Computed values

## SrB2O4 (Pbcn)
phonons at Γ and the response to a field (r²SCAN) results
static dielectric constant used in AMSET: 6.3
polar phonon effective energy ħω_eff: 50 meV

## In3Cu2La3 (Cmcm)
DFT (r2SCAN) results
ΔE_f: -0.5 eV per atom

## Mg2CdSeS2 (Cmc21)
DD-RSH-CAM with spin-orbit coupling results
theoretical VBM–CBM gap: 4.2 eV

## AuAsS (Pca21)
Boltzmann equation in r²SCAN+rVV10 results
r2SCAN BTE coherent share of κ_lat at 300 K: 0.37 %
anisotropy factor κ_lat(max)/κ_lat(min) at T = 300 K from the BTE with the r2SCAN meta-GGA: 10.40
vdW-corrected r2SCAN phonon thermal conductivity κ_ph in the direction of poorest heat conduction at 300 K: 2.00 W/(m·K)
r2SCAN+vdW average phonon linewidth-to-frequency ratio at 300 K: 0.8 %
average lattice thermal conductivity at 300 K from the Boltzmann transport equation with r2SCAN: 13.14 W/(m·K)

## Ag2CdSiS4 (I-42m)
ensemble Monte Carlo (on r²SCAN's valleys corrected by HSE06) results
mean electron velocity over the first 50 nm of travel (E = 100 kV/cm): 2.08 10⁷ cm/s
drift velocity of electrons in an electric field of 100 kV/cm: 1.55 10⁷ cm/s

## ReSc3B7 (Cmcm)
DFT (r2SCAN) results
mean atomic volume: 10 Å³ per atom

## Mo2LiO4 (Imma)
r²SCAN+U with the gap of HSE06, with independent particles results
thin-film extinction coefficient (k) at λ = 365 nm: 0.17
n_film(365 nm): 2.34

## orthorhombic Ni3Sb, (110)-oriented surface, NSP calculation
DFT (r2SCAN) results
electron work function: 4.5 eV

## VSnO4 (I41md), temperature: 300
DFT (r2SCAN) results
fractional four-phonon contribution to the inverse lifetime of heat-carrying phonons at 300 K from Boltzmann transport theory at the r2SCAN level: 28.5 %
phonon mean free path at 50% cumulative lattice thermal conductivity at 300 K (BTE, r2SCAN): 3.0 nm

## Pb3SnTe4 (P4/mmm)
r²SCAN+rVV10 results
remark: without LO-TO splitting
maximum zone-center phonon frequency (no LO-TO splitting): 110 cm^-1
measured: Sn0.25Pb0.75Te (alloy, Fm-3m): highest zone-centre phonon 35.7 cm⁻¹ (film, 300 K, infrared reflectivity)

## LN-type SnZnO3, temperature: 300, bands: hse06, carriers: electrons, doping: 19
strained cells' levels (r²SCAN, without spin-orbit coupling) results
deformation potential Ξ of the conduction band: 7.9 eV

## FeMnZr (Amm2)
DFT (r2SCAN) results
compression modulus: 107 GPa